DFT results

formula  space group  theory  atomic volume [Å³/atom]  experiment
GaIn$_{2}$P$_{2}$As  I$\bar{4}$m2, #119  GFN1-xTB (tight binding)  25  -
CsCl-type RhY  -  DFT (LDA)  19  volume = 19.77 Å³/atom (diffraction)